Ti4AlGeC2 in P-6m2 by DFT-HSE06 -> calculated electronic band gap 0.00 eV
In5AlP4Sb2 in Cm, -1% [010] uniaxial strain by DFT-PBEsol -> calculated electronic band gap 0.00 eV
Hf2IrPtCu2Al2 in Fmm2 by DFT-PBEsol -> calculated electronic band gap 0.00 eV
C3H6O in P2_1/c by HSE06+D3(BJ) -> calculated minimum direct band gap 5.333 eV
BaLaBS4 in C2/m by PET-MAD-S 1.6+D3(BJ) (machine-learned potential) -> G_H 25.17 GPa, Hill Young's modulus E_H 64.11 GPa, Poisson's ratio (Voigt–Reuss–Hill average) 0.274, polycrystalline longitudinal sound velocity 4.446 km s⁻¹, polycrystalline transverse sound velocity 2.483 km s⁻¹, Debye characteristic temperature from elastic data 284.8 K
Co6Li2CdSi3 in Cmmm, at the lattice parameters of Co6Zn2CdSi3 by DFT-HSE06 -> degree of spin polarisation around E_F -15.22 %, maximum atom-resolved spin moment 0.922 Bohr magnetons
Ni4ZnGaN2 in P-6m2 by DFT-r2SCAN -> average volume per atom 10.5 A^3/atom
CaNi2Sb2 in P4/nmm by DFT-r2SCAN -> density of electronic states g(E) within roughly 0.2 eV on either side of the Fermi level 0.529 states/eV per atom, energy difference ΔE with respect to the I4/mmm phase -20.08 meV/atom
EuNiSn3 in I4mm, (001) in-plane biaxial strain of +1.6%, no out-of-plane cell relaxation by PET-OMat-S (machine-learned potential) -> elastic strain energy 5.057 meV/atom, mean in-plane normal stress in the tension-positive convention 2.025 GPa
Mn2AlIn in P4/mmm by RPA@PBEsol (remark: doubtful: it includes the strain energy of another functional's geometry) -> heat of formation 0.06 eV atom⁻¹
VAu2 in Immm by PET-OMat-S (machine-learned potential) (remark: not the ground state; doubtful: it relaxed to a cell whose proportions differ from the given one's by over 8%; without LO-TO splitting) -> highest optical phonon frequency at Γ 189 cm^-1
Ag2TlFeS4 in I-4 by PET-OMat-S (machine-learned potential) -> heat of formation -0.17 eV atom⁻¹
MoNi3 in Pm-3n by optB88-vdW -> average volume per atom 12.1 A^3/atom [expt.: MoNi3 (Pmmn): volume 11.90 Å³/atom (diffraction)]
ordered MgTe0.2Se0.8 in Immm, -1% equibiaxial strain in (100) by B3PW91 -> calculated minimum direct band gap 2.192 eV
VPtSe4 in C2/m by rMGGAC -> magnetic moment per atom 0.20 Bohr magnetons per atom
1T-hafnium(IV) sulfide in P-3m1, +2% [0001] uniaxial strain by HSE12 -> CBM effective mass 0.58 m_e